DFT results

When ZrTi3N4 [Cmmm, #65] is calculated with DFT-LDA, the density of electronic states g(E) within roughly 0.2 eV on either side of the Fermi level is 0.409 states/eV per atom. We ran MACE-MPA-0 (machine-learned potential) on MoAu3 [Fm-3m, #225] (remark: not the ground state; doubtful: the cell and its end members may not have kept one structure) and found that its alloy formation energy referenced to the Im-3m phases of molybdenum and gold is 347.6 meV/atom. When BAlN2 [Pmc21, #26] is calculated with DFT (PBEsol) (remark: without LO-TO splitting), the highest-frequency Γ mode without LO–TO splitting is 1008 cm-1. When cubic boron nitride (P = 16 GPa) is calculated with DFT (PBE), the V/N is 5.7 Å³/atom. Experiment gives BN (F-43m) at ambient pressure a volume of 5.91 Å³/atom (diffraction). We ran PBE+D3 on MgZnO2 [R3m, #160] (uniaxially strained by +1.5% along [11-20]) and found that its calculated band gap is 1.51 eV. Measurements on Mg0.5Zn0.5O (alloy) find a band gap of 4.5 eV (film, metastable solid solution). We ran DFT (PBEsol) on RhNiAg2 [P4/mmm, #123] and found that its ρ is 10.99 g/cc, its average nearest-neighbor distance is 2.669 angstrom, its unit-cell edge length a is 2.690 angstrom, its c lattice constant is 7.882 angstrom and its mean Ag-site bond distance (CN = 14) is 2.872 angstrom. When wurtzite ZnS [P63mc] (+2% biaxial strain in the (0001) plane) is calculated with DFT (PBEsol), the elastic tensor component C33 is 137.4 GPa, the elastic tensor component C44 is 29.05 GPa, the energy difference ΔE with respect to the unstrained lattice is 6.213 meV/atom, the ⟨σ_∥⟩ (tension positive) is 2.977 GPa, the ν_VRH is 0.295 and the longitudinal sound speed in the polycrystalline material is 5.293 km/s. In experiments on unstrained ZnS (P63mc), the C33 is 140 GPa (single crystal, ultrasonic), the C44 is 28.6 GPa and the Poisson's ratio is 0.31 (single crystal). In experiments on unstrained ZnS (sphalerite, F-43m), the longitudinal speed of sound is 5.31 km/s (mean value for mineral). We ran DFT-LDA on BAlP2 [P3m1, #156] (remark: doubtful: the gap is so narrow that the bands may be inverted) and found that its m_e* is 0.28 mₑ. When ZnO (zinc oxide) ((0001) in-plane biaxial strain of +2.4%) is calculated with DFT (PBEsol), the G_H is 40.82 GPa, the Young's modulus (Voigt–Reuss–Hill average) is 111.0 GPa, the elastic tensor component C11 is 196.2 GPa, the elastic tensor component C12 is 113.3 GPa and the elastic tensor component C13 is 99.70 GPa. Experiment gives unstrained ZnO (P63mc) a Young's modulus of 120 GPa (303 K) and a C11 of 209.7 GPa (single crystal, 300 K). Experiment gives unstrained ZnO (wurtzite, P63mc) a shear modulus of 45 GPa. Experiment gives unstrained ZnO (zincite, P63mc) a C12 of 121.1 GPa (single crystal, 298 K) and a C13 of 105.1 GPa (single crystal, 298 K). We ran PW91 on CdTe (cadmium telluride) ((001) in-plane biaxial strain of +0.5%) and found that its m_e* is 0.06 mₑ. In the lab, unstrained CdTe (F-43m) shows an electron mass of 0.1 m_e (298 K). We ran r2SCAN meta-GGA on NbW2 [I4/mmm, #139] and found that its basal-plane resistivity due to electron-phonon scattering at 300 K is 3.483 μΩ cm, its phonon contribution to the c-axis resistivity at 300 K is 4.246 μΩ cm, its electron-phonon coupling strength λ is 0.163 and its electronic mean free path ℓ at 300 K is 27.96 nm. We ran DFT (PBE) on HfZr2B6 [R-3m, #166] and found that its V/N is 10.2 Å³/atom.